Calculated properties

We ran PET-MAD-S 1.6 (machine-learned potential) on Ru in Cmcm and found that its atomic volume is 14 Å^3/atom. When Ru (P63/mmc) is measured, the volume is 13.55 Å³/atom (diffraction).